Calculated properties

[HSE06] V3GaC(110) surface in No. 63, 5.7 Å thick film: density of states within about 0.2 eV of the Fermi energy = 0.592 states/eV per atom
[vdW-DF3-opt1] Na2ZnSiSe4 in I-4 (remark: doubtful: it includes the strain energy of another functional's geometry): ΔEf = -0.8 eV/atom
[r2SCAN+SOC] Rh8Cu(110) surface in No. 139, 22.6 Å thick film (remark: doubtful: it includes the strain energy of another functional's geometry): specific surface energy = 2.5 J/m2
[HISS] K3Ag2F7 in Ccce, neutral Ag vacancy, 24-atom cell: density of states within about 0.4 eV of the Fermi energy = 0.102 states/eV per atom
[PET-MAD-S 1.6 (machine-learned potential)] Hf4W2Al5Sn in Cm, close pair: E_int of the pair (< 0 for attraction) = 0.171 eV
[GAM] HfZrCN in No. 119, neutral Hf_Zr (next to 4 C and 2 N), pure-element reservoirs, 32-atom supercell (remark: doubtful: it includes the strain energy of another functional's geometry): defect formation enthalpy ΔHf = -0.1 eV
[PBEsol] C15 YCo2, Ta_Y, 1 in every 8 substituted (remark: doubtful: two programs disagree under PBEsol): total magnetization of the cell = 7.045 Bohr magnetons
[vdW-DF-cx] ordered Sn0.2Ge0.6Si0.2 in No. 8, neutral V_Ge (next to 3 Si and 1 Sn), pure-element reservoirs, 30-atom supercell (remark: doubtful: it includes the strain energy of another functional's geometry): defect formation enthalpy ΔHf = 0.9 eV
[r2SCAN+rVV10] IrAg2Zn5 in C2/m, Pt substituting for Ir, 1 in 4 (remark: doubtful: it includes the strain energy of another functional's geometry): substitution energy E_sub = -0.6 eV
[vdW-DF-cx] La3IrAu(110) surface in No. 63, 11.9 Å thick film: density of states within about 0.2 eV of the Fermi energy = 0.989 states/eV per atom
[r2SCAN] theta-alumina, H_O (site 1 of 3), x_H = 8.33%: total magnetization of the cell = 1 Bohr magnetons, largest local magnetic moment (spin contribution) = 0.096 Bohr magnetons
[r2SCAN] Mg4Sn3(100) surface in No. 71, 8.1 Å thick film: mean NN distance = 3.018 Å, film thickness t from the outermost nuclear positions = 6.537 Å, min. internuclear distance = 2.944 Å
[r2SCAN] Pb2CdS3 in Immm, (001) surface, 12.1 Å film: mean NN distance = 2.717 Å, film thickness t from the outermost nuclear positions = 10.16 Å, min. internuclear distance = 2.549 Å
[vdW-DF-C09] YTaN2O(110) surface in No. 26, 9.0 Å thick film: calculated band gap = 1.7 eV; vs expt.: bulk YTaN2O (alloy, Pnma): band gap = 2.1 eV (diffuse reflectance)
[LDA] RbCaH6N3 in No. 15, neutral V_N (4-fold site), pure-element reservoirs, 44-atom supercell (remark: doubtful: it includes the strain energy of another functional's geometry): defect formation enthalpy ΔHf = 2.7 eV
[r2SCAN] ScZnGa5 in No. 123, neutral V_Ga (12-fold site), pure-element reservoirs, 28-atom supercell: defect formation enthalpy ΔHf = 0.2 eV